Formula; Space group; Method; V/N [Å³ per atom]; measured
orthorhombic CaCl₂; Pnnm; LAK; 27.8; volume 28.09 Å³/atom (diffraction)